{"formula": "TlInN2", "sg": "Cm", "case": "+1.5% shear strain between [001] and [010]", "xc": "PBEsol", "E_strain [meV atom⁻¹]": 0.471, "shear stress σs [GPa]": 0.666}
{"formula": "Ga2 Y1", "sg": "P6/mmm", "xc": "PBEsol", "ρ [g cm⁻³]": 6.249, "avg. NN distance rNN [Å]": 2.648, "a-axis lattice constant [Å]": 4.160, "lattice constant c [Å]": 4.049, "mean bond length between the Y site and its 12 nearest neighbours [Å]": 3.141, "lab value": "a = 4.211, c = 4.112 Å (diffraction)"}
{"formula": "Mo1 N4 W2 Zr1", "sg": "P2/m", "case": "uniaxial strain ∥ [100]: -0.8%", "xc": "PBEsol", "V/N [Å³/atom]": 10.3}
{"formula": "ordered HfS₀.₅Se₁.₅", "sg": "P3m1", "case": "-1% equibiaxial strain in (0001)", "xc": "r2SCAN+rVV10", "frequency of the lowest Γ-point optical mode (negative values denote imaginary frequencies) [cm-1]": 21.36}